DFT results

| crystal | symmetry | system | method | result | experimental value |
|---|---|---|---|---|---|
| YGaN2 | I4_1/amd | - | PBEsol | lowest zone-center optical phonon frequency (negative if imaginary) -239.9 1/cm | - |
| Sc2InAlN4 | R-3m | uniaxially strained by -2% along [0001] | PBE | theoretical min. direct gap 2.220 eV | - |
| zinc-blende gallium phosphide | F-43m | - | PBE | average electronic part of the relative permittivity 10.68; directionally averaged long-wavelength refractive index 3.268; extraordinary minus ordinary refractive index 0.000 | electronic permittivity = 9.11, refractive index = 3.2 (optical region) |
| Mg2CdZnS4 | Pm | - | LDA | me* 0.18 m0 | - |
| Ag3Cu3SnSb | Pmm2 | under an applied pressure of 4 GPa | PBE | DOS within ~0.2 eV of EF 0.220 states/eV per atom | - |
| B2AsSb | P-4m2 | - | HSE06 | theoretical band-gap energy 1.5 eV | - |
| matlockite-type BaFI | P4/nmm | - | PET-MAD-S 1.6 (machine-learned potential) | V/N 29 Å^3/atom | volume = 28.74 Å³/atom (diffraction) |
| Zn4Se3Te | Cm | - | LDA | hole conductivity effective mass (directional harmonic mean) 0.232 m0 | - |